DFT results

Ca4Cu3AuGa2 (Cm), (001) in-plane biaxial strain of +1% by PET-MAD-S 1.6 (machine-learned potential) => lowest optical-branch frequency at the BZ center (negative for an imaginary mode) 59.40 1/cm
Nb3Mo3PtAl (Pmm2) by PET-OMat-S (machine-learned potential) => arithmetic mean of the Voigt and Reuss shear moduli 75.77 GPa, VRH Young's modulus 200.7 GPa, Poisson's ratio (Hill) 0.325, isotropic aggregate V_P 5.433 km/s, transverse acoustic velocity v_T in polycrystalline form 2.769 km/s, Debye temperature Θ_D from the average sound velocity 362.4 K
molybdenum diboride (P63/mmc) by DFT (LDA) => volume per atom 9 Å³/atom; vs experimental value: MoB2 (P6/mmm): volume = 8.14 Å³/atom (diffraction)
AgZn5 (P-62m) by DFT (PBEsol) => lowest optical-branch frequency at the BZ center (negative for an imaginary mode) 100.5 1/cm, basal-plane resistivity due to electron-phonon scattering at 300 K 7.399 micro-ohm cm, 300 K lattice-scattering resistivity along c 3.895 micro-ohm cm, λ 0.223, electron mean free path at 300 K 25.85 nm
Mn3Ge (P63/mmc) by PBEsol+DMFT => long-time d-shell moment in the paramagnet (maximum over sites) 1.531 μ_B, maximum short-time (τ = 0) d-shell moment 2.425 μ_B, quasiparticle mass renormalization 3.571
I2BrF (C2/m) by r²SCAN+D3(BJ) => average distance from Br to its 2 nearest neighbors 2.664 Å, average distance from F to its 2 nearest neighbors 2.209 Å
Mg4Te3S (Cm) by DFT (r2SCAN) (remark: without LO-TO splitting) => ω_max(Γ) 309 1/cm
CaAgCuSi2 (F222) by mBEEF => volume per atom 18 Å³/atom
Ag2ZrCl6 (R-3) by DFT (LDA) => elastic stiffness coefficient c33 44.78 GPa, elastic stiffness coefficient c44 7.85 GPa, Poisson's ratio (Hill) 0.367, isotropic aggregate V_P 3.058 km/s, transverse acoustic velocity v_T in polycrystalline form 1.403 km/s, Debye temperature Θ_D from the average sound velocity 167.0 K
SiAsS (P-1), uniaxial strain ∥ [100]: -1.2% by HSE06+D3 => lowest optical-branch frequency at the BZ center (negative for an imaginary mode) 115.5 1/cm
Ga2SiSe (I-42d), (100) in-plane biaxial strain of +1% by DFT (PBEsol) => E_strain 1.283 meV/atom, average in-plane normal stress (+ tensile, − compressive) 0.884 GPa
CsH2N (P21/m) by PET-OMat-S (machine-learned potential) => volume per atom 19 Å³/atom
Mg3Hg3Se4Te2 (P3m1) by PET-OMat-S (machine-learned potential) => elastic stiffness coefficient c44 11.82 GPa, Poisson's ratio (Hill) 0.341, isotropic aggregate V_P 3.209 km/s, transverse acoustic velocity v_T in polycrystalline form 1.577 km/s, Debye temperature Θ_D from the average sound velocity 168.0 K
Ba2AlAsO6 (Fm-3m) by hybrid DFT (HSE06) => calculated minimum direct energy gap 2.423 eV
GaAlN2 (P4/nmm), +3% shear strain between [110] and [001] by DFT (r2SCAN) => E_strain 6.819 meV/atom, tangential stress 8.179 GPa
SrCa2As2 (P-3m1), +1.2% biaxial strain in the (0001) plane by r²SCAN+D3(BJ)-ATM => volume per atom 30 Å³/atom